ZrGa (I41/amd): calculated and measured properties

Volume
- calculated, DFT-r2SCAN: 19.2 Å³/atom
- calculated, DFT-PBE: 19.43 Å³/atom
- calculated, revTPSS: 18.85 Å³/atom
- lab: 19.20 Å³/atom (diffraction)